Calculated properties

Compound; Symmetry; Case; observed; Functional; Remark; Result
MoW2Ge3Si3; Cm; -0.75% uniaxial deformation along [001]; -; GGA-PBEsol; -; "density of states within about 0.2 eV of the Fermi level 0.149 states/eV per atom; energy relative to the unstrained cell 1.129 meV/atom; uniaxial stress, positive in tension -3.346 GPa"
β-cobalt metal; -; -; Co (cubic close-packed (fcc), nanocrystalline, Fm-3m): ordered moment = 1.8 μB (film, 21.6 nm, for Co, 300 K, SQUID magnetometry); GGA-PBE; -; "density of states within about 0.2 eV of the Fermi level 1.125 states/eV per atom; mean Fermi velocity 3.800 10⁵ m/s; spin polarisation near the Fermi level -73.51 %; largest spin moment on one atom 1.670 μB"
Ge4SnC3; P3m1; biaxially strained by +1.5% in the (0001) plane, cell otherwise fixed; -; rev-vdW-DF2; -; density of states within about 0.2 eV of the Fermi level 0.214 states/eV per atom
Cu2CaSi2; I4/mmm; under 4 GPa pressure; -; GGA-PBE; -; density of states within about 0.2 eV of the Fermi level 0.293 states/eV per atom
NiFeN; P4/mmm; (001) biaxial strain, ε = +1%; -; GGA-PBE; -; "density of states within about 0.2 eV of the Fermi level 0.760 states/eV per atom; mean Fermi velocity 2.604 10⁵ m/s; spin polarisation near the Fermi level -10.99 %; largest spin moment on one atom 2.309 μB; energy relative to the unstrained cell 2.079 meV/atom; mean in-plane stress, positive in tension 4.083 GPa"
NbMoPt2; Pm; -2% biaxial strain in the (001) plane; -; GGA-PBEsol; -; "density of states within about 0.2 eV of the Fermi level 0.883 states/eV per atom; energy relative to the unstrained cell 16.57 meV/atom; mean in-plane stress, positive in tension -7.930 GPa"
Pb2GeSn; P3m1; at 2 GPa; -; r²SCAN; -; density of states within about 0.2 eV of the Fermi level 0.323 states/eV per atom
FeScBC; P4mm; -; -; PW91; -; "density of states within about 0.2 eV of the Fermi level 0.562 states/eV per atom; spin polarisation near the Fermi level -46.83 %; largest spin moment on one atom 1.602 μB"
Si3CGe2; Imm2; -; -; GFN1-xTB (tight binding); -; density of states within about 0.2 eV of the Fermi level 0.052 states/eV per atom
Si5C3Ge2; R3m; (0001) biaxial strain, ε = +3%; -; SCAN; -; density of states within about 0.2 eV of the Fermi level 0.177 states/eV per atom
Zn4CdAu2Pt; R-3m; -; -; GGA-PBE; -; density of states within about 0.2 eV of the Fermi level 0.264 states/eV per atom
Pb2SbF; P4/mmm; -; -; GGA-PBEsol; -; "density of states within about 0.2 eV of the Fermi level 0.303 states/eV per atom; mean Fermi velocity 5.454 10⁵ m/s; shear modulus (Hill average) 21.82 GPa; Young's modulus (Hill average) 56.96 GPa; elastic constant C11 101.3 GPa; elastic constant C12 43.43 GPa"
CrNb2Hf2N5; I4/mmm; (001) biaxial strain, ε = -2.4%; -; GGA-PBE; -; "density of states within about 0.2 eV of the Fermi level 0.369 states/eV per atom; spin polarisation near the Fermi level 14.07 %; largest spin moment on one atom 2.179 μB"
NiAgPCl; R3m; -; -; GGA-PBE; doubtful: the average over energy may be far from the value at the Fermi level itself, and can even change the other way; density of states within about 0.2 eV of the Fermi level 0.623 states/eV per atom
NiFe3P4; Pm; +3% uniaxial deformation along [100]; -; GGA-PBE; -; density of states within about 0.2 eV of the Fermi level 0.461 states/eV per atom
AlWN2; P3m1; (0001) biaxial strain, ε = -1.2%; -; AM05; -; "density of states within about 0.2 eV of the Fermi level 0.647 states/eV per atom; mean Fermi velocity 2.495 10⁵ m/s; energy relative to the unstrained cell 4.828 meV/atom; mean in-plane stress, positive in tension -5.850 GPa"